According to GGA-PBEsol, CdHg$_5$Se$_2$Te$_4$ (Cm, No. 8) has a lattice parameter along the a axis of 14.96 Å, a unit cell dimension b of 4.518 Å and a lattice parameter c of 12.74 Å.
At the r²SCAN level, Pd$_6$Ga$_8$Al (R-3, No. 148) shows a lattice parameter along the a axis of 7.348 Å and a lattice parameter c of 15.51 Å.
Experimentally, Tl2PbHfSe4 (C2/c) has a = 15.948, b = 8.472, c = 6.973 Å (on the paper's own axes). At the r²SCAN level, Tl2PbHfSe4 (C2/c) shows a lattice parameter along the a axis of 16.08 Å, a unit cell dimension b of 8.553 Å and a lattice parameter c of 7.056 Å.
At the r²SCAN level, SrCuCrS$_3$ (P2$_1$/m, No. 11) shows a lattice parameter along the a axis of 7.565 Å, a unit cell dimension b of 3.744 Å, a lattice parameter c of 8.469 Å and a lattice angle β of the conventional cell of 106.7 deg.
At the r²SCAN level, Sn substituting for Sb (site 5 of 7) in In2Ga5Sb7 (P1) (1 in 14) shows a lattice parameter along the a axis of 4.384 Å, a unit cell dimension b of 7.652 Å, a lattice parameter c of 13.37 Å, an average distance from the impurity site to the 4 nearest atoms of 2.641 Å and a relative change in mean atomic volume of -0.071 %.
According to r²SCAN, Cl substituting for S in BaLa2S4 (I-42d) (1 in 16) has a lattice parameter along the a axis of 8.988 Å, a lattice parameter c of 8.956 Å, an average distance from the impurity site to the 8 nearest atoms of 3.245 Å and a relative change in mean atomic volume of 0.430 %.
At the r²SCAN level, Cs2IrFCl5 (I4mm) shows a lattice parameter along the a axis of 7.227 Å, a lattice parameter c of 10.17 Å, a density of 4.090 g/cm^3, a mean nearest-neighbour (NN) spacing of 2.529 Å and a separation of the closest pair of atoms of 1.952 Å.
At the r²SCAN level, silicon replacing cadmium in stannite-type Cu$_2$CdSnTe$_4$ (1 in 4) shows a lattice parameter along the a axis of 6.277 Å, a lattice parameter c of 12.22 Å, an average distance from the impurity site to the 4 nearest atoms of 2.565 Å and a relative change in mean atomic volume of -0.502 %.
According to r²SCAN, O substituting for N in CaPdBN (P4/nmm) (1 in 8) has a lattice parameter along the a axis of 3.755 Å, a lattice parameter c of 7.596 Å, an avg. dopant–NN distance of 1.376 Å and a relative change in mean atomic volume of -0.469 %.
According to r²SCAN, Cr$_3$W$_2$ (C2/m, No. 12) has a lattice parameter along the a axis of 12.31 Å, a unit cell dimension b of 4.200 Å, a lattice parameter c of 5.206 Å, a density of 13.05 g/cm^3, a mean nearest-neighbour (NN) spacing of 2.560 Å and a lattice angle β of the conventional cell of 98.17 deg.
At the HSE level, NaSnGaF$_6$ (P312, No. 149) shows a lattice parameter along the a axis of 5.513 Å and a lattice parameter c of 5.018 Å.
At the GGA-PBEsol level, a (100) surface slab of LaPtAuSi$_2$ (about 11 Å thick (on the ordered crystal's own axes)) shows a lattice parameter along the a axis of 4.312 Å, a unit cell dimension b of 9.936 Å, a mean nearest-neighbour (NN) spacing of 2.594 Å and a geometric thickness (center to center of the outermost atoms) of 8.787 Å.